{"formula": "Fr2K2BrCl3", "sg": "Pm", "xc": "PBEsol", "VRH shear modulus G [GPa]": 7.22, "Young's modulus (Voigt–Reuss–Hill average) [GPa]": 18.65, "highest Γ-point phonon frequency of the simulation cell [cm-1]": 134.2, "mixing enthalpy with respect to R3̄m FrKCl₂ and R3̄m FrKBr₂ [meV/atom]": 3.257, "Poisson's ratio (Hill)": 0.291, "polycrystalline longitudinal sound velocity [km s⁻¹]": 2.510}
{"formula": "BeTe", "sg": "F-43m", "xc": "HSE06", "remark": "without LO-TO splitting", "ω_max(Γ) [cm-1]": 474, "experimental value": "BeTe (F-43m): highest zone-centre phonon 461 cm⁻¹ (film, Raman scattering)"}
{"formula": "ScZnPO", "sg": "P4/nmm", "case": "on the lattice of YZnPO", "xc": "PBEsol", "theoretical minimum direct band gap [eV]": 0.824}
{"formula": "Mg₂CdO₃", "sg": "P3̄m1", "xc": "HSE06", "theoretical energy band gap [eV]": 3.47}